[GGA-PBEsol] hexagonal Fe3Ge: lattice parameter along the a axis = 5.058 Å, c-axis length = 4.145 Å, ρ = 8.685 g/cc, avg. NN distance rNN = 2.480 Å, shortest Ge–X distance (X in the first shell) = 2.529 Å, longest Ge–neighbour distance in the first coordination sphere = 2.557 Å [lab value: a = 5.169, c = 4.222 Å (diffraction)]